Calculated properties

According to DFT-HSE06, zinc-blende indium arsenide (biaxially strained by -1% in the (001) plane) has a calculated band gap of 0.5 eV. Experiment gives unstrained InAs (F-43m) a band gap of 0.35 eV (298 K).

At the DFT-PBEsol level, NiSe (nickel selenide) (Fm-3m) (+1.5% equibiaxial strain in (001), other strain components zero) shows an average nearest-neighbor distance ⟨d<sub>NN</sub>⟩ of 2.451 Å, a shortest Se–X distance (X in the first shell) of 2.451 Å and a distance from Se to its farthest first-shell neighbor of 2.488 Å.

According to MACE-MPA-0 (machine-learned potential), Ga2SbBi (R3m) (remark: without LO-TO splitting) has a highest Γ-point phonon frequency of 190 1/cm.

According to MACE-MPA-0 (machine-learned potential), the magnesium tin oxide MgSnO<sub>2</sub> (P2<sub>1</sub>/m) (under uniaxial strain of -1% in the [010] direction) has an E<sub>strained</sub> − E<sub>unstrained</sub> of 0.246 meV/atom and a uniaxial stress σ (positive in tension) of -0.481 GPa.

According to DFT-PBE, HfTi3Si4 (Pm) (-2.4% uniaxial strain along [001]) has a density of states within about 0.2 eV of the Fermi energy of 0.282 states/eV per atom.

At the SCAN level, the cadmium mercury telluride Cd<sub>4</sub>HgTe<sub>5</sub> (Imm2) (under uniaxial strain of +1.5% in the [100] direction) shows a calculated band gap of 0.5 eV. In the lab, unstrained Cd4HgTe5 (alloy, F-43m) shows a band gap of 1.05 eV (300 K, optical transmission).

At the SevenNet-0 (machine-learned potential) level, cubic barium zirconate shows an average volume per atom of 15 Å³ per atom. As measured, BaZrO3 (Pm-3m) has a volume of 14.73 Å³/atom (diffraction).

At the DFT-PBEsol level, intermetallic TaNbRu<sub>6</sub> (P4/mmm) (biaxially strained by +1.6% in the (001) plane) shows a density of states within about 0.2 eV of the Fermi energy of 1.133 states/eV per atom.